First-principles data

AlSiCN [P3m1], -1.6% uniaxial strain along [11-20]
functional: AM05
volume: 10 Å³/atom

La2OS2 [Ibam]
functional: evGW0@r2SCAN
computed band gap: 2.2 eV

SrCa3S4 [P4/mmm]
functional: mBEEF
volume: 25 Å³/atom

Ti3GeO8 [Pmmm]
functional: vdW-DF-cx
volume: 10 Å³/atom

Mo6B3C [Amm2]
functional: r2SCAN+SOC
formation energy: -0.2 eV/atom

NaSr2AcTe2Se2 [P2/m]
functional: r2SCAN
shortest distance from Se to its first shell of neighbours: 3.175 Å
longest distance from Se to its first shell of neighbours: 3.383 Å

TlHCl [I4/mmm]
functional: PET-MAD-S 1.6 (machine-learned potential)
bulk modulus: 4 GPa

Si3C [P3m1]
functional: r2SCAN
resistivity times mean free path, ρλ (in the basal plane): 26.98 10⁻¹⁶ Ω m²
resistivity times mean free path, ρλ (along c): 56.00 10⁻¹⁶ Ω m²

Ba5In [P4/mmm]
functional: MACE-MPA-0 (machine-learned potential)
lowest optical phonon at the zone centre (negative if imaginary): 25.99 cm⁻¹

BaCu3O4 [Cmmm], +3% biaxial strain in the (010) plane, other dimensions held
functional: PBEsol
magnetic moment: 0.1 μB/atom

Sc4SeS5 [Pm]
functional: vdW-DF2
electron effective mass: 1.04 m_e

PbCd2SeTe2 [Cm]
functional: r2SCAN
lowest optical phonon at the zone centre (negative if imaginary): 22.87 cm⁻¹
mean electronic relative permittivity: 7.466
long-wavelength refractive index (mean over directions): 2.732

SiGe3O8 [P-4]
functional: PBEsol
volume: 16 Å³/atom

CdZnHg2STe3 [Amm2], -1.6% biaxial strain in the (001) plane
functional: PBEsol
volume: 30 Å³/atom

anti-Ruddlesden-Popper Ca4Sb2O [I4/mmm]
functional: r2SCAN
volume: 26 Å³/atom
lab value: volume = 25.53 Å³/atom (diffraction)

Al2AsPSe6Te2 [P1]
functional: PBEsol
formation energy: -0.2 eV/atom

Zn3In3As2PTe3 [Cm]
functional: BLYP+D3
remark: doubtful: the gap is so narrow that the bands may be inverted
electron effective mass: 0.03 m_e

TiNiCuSi2 [I-4m2]
functional: HISS
computed band gap: 0.0 eV

LaCuAs [P63/mmc]
functional: HSE06
volume: 22 Å³/atom

CsK4CuO2Se [P4/mmm], -1.5% uniaxial strain along [001]
functional: HSE06
computed band gap: 2.6 eV

CuCd2GaS4 [I-4]
functional: LDA
computed band gap: 0.6 eV

CdSn2As2 [R-3m], +4.5% shear strain between [11-20] and [1-100]
functional: SevenNet-0 (machine-learned potential)
lowest optical phonon at the zone centre (negative if imaginary): 32.42 cm⁻¹

YScN2 [Pmmn], -0.75% biaxial strain in the (001) plane
functional: rev-vdW-DF2
remark: doubtful: the gap is so narrow that the bands may be crossed or inverted
computed band gap: 0.0 eV

Al4NP3 [P3m1]
functional: PBEsol
lowest optical phonon at the zone centre (negative if imaginary): 75.85 cm⁻¹